Computed values

| Compound | Symmetry | Case | experiment | Theory | Remark | Highest zone-center phonon frequency [cm⁻¹] |
|---|---|---|---|---|---|---|
| rock-salt SiC | Fm-3m | +3.6% uniaxial strain along [111] | unstrained SiC (3-layer polytype, F-43m): highest zone-centre phonon 795 cm⁻¹ (Raman) | GGA-PBE | without LO-TO splitting | 335 |
| ZnCl₂ | - | 2D form, biaxial strain ε∥ = -2% | - | revPBE+D3(BJ) | without LO-TO splitting | 291 |
| InAlAsSb | #156 | under biaxial strain of -0.75% in the (101̄0) plane | - | SevenNet-0 (machine-learned potential) | without LO-TO splitting | 305 |
| HfSiC₂ | #160 | - | - | SevenNet-l3i5 (machine-learned potential) | without LO-TO splitting | 800 |